- tetragonal ordered Hf0.75Zr0.25O2 in P-42m, +1.6% biaxial strain parallel to (001): HSE06@PBE computed Eg^dir 6.188 eV
- monoclinic ordered SnS0.6Se1.4 in Cm: DFT (LDA) (remark: doubtful) reciprocal of the direction-averaged inverse hole effective mass 0.626 m_0
- SnO2 in P3121: PBE0@PBE computed Eg^dir 4.134 eV [lab value: SnO2 (P42/mnm): band gap 3.6 eV (n-type)]
- rhombohedral scandium orthoaluminate (ScAlO3) in R3: DFT-PBE E_form -3.16 eV atom⁻¹
- monoclinic zirconium oxide in P21/c, +1.5% biaxial strain parallel to (001): DFT-PBE atomic volume 12.2 Å3/atom [lab value: unstrained ZrO2 (P21/c): volume 11.70 Å³/atom (diffraction)]
- cubic potassium hexachlorostannate(IV) (K2SnCl6) in Fm-3m, under 1 GPa: DFT-HSE06 computed Eg^dir 3.646 eV
- tungsten telluride (WTe2), two-dimensional structure: LAK ionization potential (IP) 4.71 eV
- h-BN in P63/mmc, -2.25% biaxial strain in the (0001) plane: non-SCC DFTB+LJ (tight binding) effective mass of electrons 0.53 m_0
- monoclinic GeCO4 in C2: DFT-r2SCAN effective mass of electrons 0.69 m_0
- monoclinic Ge2Bi2Te5 in Cm, [100] axis strained by +2.25%, remaining dimensions unchanged: HSE06@PBE computed Eg^dir 0.650 eV
- cubic AlNiRu2 in Fm-3m, under 6 GPa: SevenNet-l3i5 (machine-learned potential) lowest Γ-point phonon frequency excluding acoustic modes (imaginary reported as negative) 181.7 cm⁻¹
- ZrTaTi2Si4 in Pmmm, -3.6% biaxial strain in the (100) plane, other dimensions held: BLYP DOS within ~0.2 eV of EF 0.508 states/eV per atom
- NaCl-type lanthanum monoarsenide: PET-OMat-S (machine-learned potential) atomic volume 29.7 Å3/atom [lab value: volume 28.72 Å³/atom (diffraction)]
- tetragonal Sn2BaPAs in P4mm, under 3 GPa: DFT-r2SCAN atomic volume 31.6 Å3/atom
- YLuAl2O6 in P-3m1, +2% biaxial strain in the (10-10) plane: PBE0@PBE computed Eg^dir 6.352 eV
- trigonal ordered Zr0.5Ti0.5S2 in P3m1: rev-vdW-DF2 E_form -1.56 eV atom⁻¹